Cs₂AsF₅ (space group I4mm) | LDA | calculated VBM–CBM gap 4.7 eV
ThSi2-type YSi2 (space group I41/amd), -1.5% uniaxial strain along [100] | r2SCAN | density of states within about 0.2 eV of the Fermi energy 0.384 states/eV per atom | strain energy 0.429 meV per atom | uniaxial stress (tension positive) -0.493 GPa
BeHgZn₃S₃Te₂ (space group Cm) | HSE06 (remark: without LO-TO splitting) | top zone-centre optical mode 484 1/cm
HfTiZn (space group P4/nmm) | MACE-MPA-0 (machine-learned potential) | K_0 106 GPa
Sr₂SnI₆ (space group C2/m) | SCAN+rVV10 | hole conductivity effective mass (directional harmonic mean) 1.050 m₀
BaSrCrTaO₆ (space group F-43m), at 2 gigapascals | HSE06 (remark: not the ground state) | lowest zone-centre optic mode frequency (negative when imaginary) 84.84 1/cm
CdAl₄As₄S (space group R3m) | PBEsol | V/N 23 Å³ per atom
PtAuGa (space group P6₃/mmc) | r2SCAN | ρ_calc 16.19 g/cm3 | ⟨d_NN⟩ 2.635 Å | lattice constant a 4.408 Å | c lattice constant 5.630 Å | mean bond length between the Au site and its 3 nearest neighbours 2.545 Å
Na₂CuAsS₄ (space group I-42m), lattice parameters set to Na₂CuSbS₄ values | HSE06 (remark: without LO-TO splitting) | top zone-centre optical mode 387 1/cm
LiRuCl₆ (space group R-3) | PBEsol+DMFT (remark: not the ground state) | largest long-lived d-shell local moment in the paramagnetic state 2.331 Bohr magnetons | instantaneous d-shell moment (maximum over sites) 2.676 Bohr magnetons
Rb₂CaThO₄ (space group P2/m) | HSE06 | calculated minimum direct band gap 4.686 eV
CaMg₅Ge₂O₂ (space group Imm2) | MACE-MPA-0 (machine-learned potential) | formation energy per atom -1.2 eV per atom
LaLi₅F₈ (space group I-4m2) | r2SCAN (remark: without LO-TO splitting) | top zone-centre optical mode 550 1/cm
Sr₂RhZn (space group R3m) | HSE06 | formation energy per atom -0.4 eV per atom
Na3Eu2BiS6 (space group C2/m) | PBEsol | net spin moment 1.0 μB/atom
B₂PSb (space group R3m), uniaxial strain ∥ [0001]: +1.5% | r2SCAN | calculated minimum direct band gap 1.225 eV
SrPd5 (space group P6/mmm) | vdW-DF2 | V/N 21 Å³ per atom [measured: volume 18.37 Å³/atom (diffraction)]
Sb₂S₃ (space group P2₁/c), ε_biax = -1.6% in the (010) plane | HISS+SOC | calculated minimum direct band gap 2.462 eV [measured: unstrained Sb2S3 (Pnma): smallest direct gap 1.72 eV (single crystal, optical absorption)]
Rb₂OsO₂F₄ (space group C2/m) | r2SCAN | lowest zone-centre optic mode frequency (negative when imaginary) 69.55 1/cm | orientationally averaged electronic relative permittivity ε_r,∞ 2.546 | direction-averaged n(0) 1.596
KBrCl2 (space group P63/mmc) | r2SCAN | total (electronic + ionic) dielectric constant 6
WFe₅ (space group P-62m) | PBEsol | single-crystal elastic constant C33 617.3 GPa | single-crystal elastic constant C44 165.8 GPa | polycrystalline Poisson's ratio ν (Hill average) 0.279 | speed of sound (longitudinal, polycrystalline) 6.743 km/s | aggregate shear-wave velocity V_S 3.736 km/s | Θ_D (elastic) 559.9 K
ordered ZnS₀.₅Se₀.₅ (space group P3m1), ε_biax = +1% in the (0001) plane | Stillinger-Weber (force field) | strain energy 1.811 meV per atom | average in-plane stress (tensile positive) 1.378 GPa
Sc₂AsO₂ (space group I4/mmm) | HSE06 | single-crystal elastic constant C33 171.8 GPa | single-crystal elastic constant C44 6.67 GPa | polycrystalline Poisson's ratio ν (Hill average) 0.378
SrAcGaO₄ (space group I4mm) | r2SCAN+D3(BJ) | formation energy per atom -3.0 eV per atom
La₃Ag (space group P4/mmm) | r2SCAN+D4 | density of states within about 0.2 eV of the Fermi energy 1.357 states/eV per atom | ⟨v_F⟩ 3.141 10⁵ m/s
In4N3As (space group P3m1), -3.6% uniaxial strain along [0001] | HISS (remark: doubtful) | strain energy 13.05 meV per atom
TiMo₂CN₂ (space group I4mm) | LDA | density of states within about 0.2 eV of the Fermi energy 0.406 states/eV per atom
Na₂AgAuF₈ (space group Fmmm) | PBEsol (remark: doubtful) | hole conductivity effective mass (directional harmonic mean) 2.695 m₀
KNa2Sc3Se6 (space group Cm) | PBEsol | K_0 45 GPa
AlB2N2P (space group I-4m2), +3% uniaxial strain along [001], other dimensions held | LDA | calculated VBM–CBM gap 1.2 eV
Ca₂NH (space group R3m) | mBJ | calculated VBM–CBM gap 3.4 eV
Sr2Hf3O8 (space group C2/m), at 3 GPa | GW (G₀W₀@HSE06) | calculated minimum direct band gap 6.894 eV